Within DFT (r2SCAN), ScRhIrSn (I4̄m2) is found to have a shear modulus of 91.6 GPa, a Young's modulus of 236 GPa, a Poisson ratio of 0.29, a density of 11.6 g/cm³, a hydrostatic bulk modulus of 187 GPa and a universal anisotropy index of 0.25.
Within DFT (r2SCAN), Al₂(SeO₃)₃ (P6₃/m) is found to have a shear modulus of 26.8 GPa, a Young's modulus of 66.6 GPa, a Poisson ratio of 0.24, a density of 3.90 g/cm³, a hydrostatic bulk modulus of 39.8 GPa and a universal anisotropy index of 2.4.
SrGaGeH (P3m1) was studied in DFT (r2SCAN), where its shear modulus equals 43.7 GPa, its Young's modulus equals 103 GPa, its Poisson ratio equals 0.18, its density equals 5.00 g/cm³, its hydrostatic bulk modulus equals 50.4 GPa and its universal anisotropy index equals 0.83.
CoS2O6F2 (P-3) was studied in r2SCAN+U+rVV10, where its shear modulus equals 18.3 GPa, its Young's modulus equals 43.9 GPa, its Poisson ratio equals 0.20, its density equals 3.01 g/cm³, its hydrostatic bulk modulus equals 23.4 GPa and its universal anisotropy index equals 1.1.
Within DFT (r2SCAN), MgZrCoRh (F-43m) is found to have a shear modulus of 59.6 GPa, a Young's modulus of 155 GPa, a Poisson ratio of 0.30, a density of 7.36 g/cm³, a hydrostatic bulk modulus of 131 GPa and a universal anisotropy index of 0.18.
Experiment gives AlSb (F-43m) a shear modulus of 33 GPa (polycrystal, 298 K), a density of 4.26 g/cm³ (300 K) and a bulk modulus of 58.2 GPa. Experiment gives AlSb (zincblende, F-43m) a Young's modulus of 79.4 GPa (isotropic polycrystal average) and a Poisson's ratio of 0.33. Within r2SCAN+rVV10, wurtzite AlSb is found to have a shear modulus of 31.5 GPa, a Young's modulus of 79.8 GPa, a Poisson ratio of 0.27, a density of 4.23 g/cm³, a hydrostatic bulk modulus of 57.3 GPa and a universal anisotropy index of 0.25.
Within DFT (r2SCAN), WPt₆Cu (P4/mmm) is found to have a shear modulus of 108 GPa, a Young's modulus of 287 GPa, a Poisson ratio of 0.32, a density of 19.8 g/cm³, a hydrostatic bulk modulus of 272 GPa and a universal anisotropy index of 0.55.
Within DFT (r2SCAN), NbVFe (Imma) is found to have a shear modulus of 75.2 GPa, a Young's modulus of 197 GPa, a Poisson ratio of 0.31, a density of 7.77 g/cm³, a hydrostatic bulk modulus of 171 GPa and a universal anisotropy index of 0.21.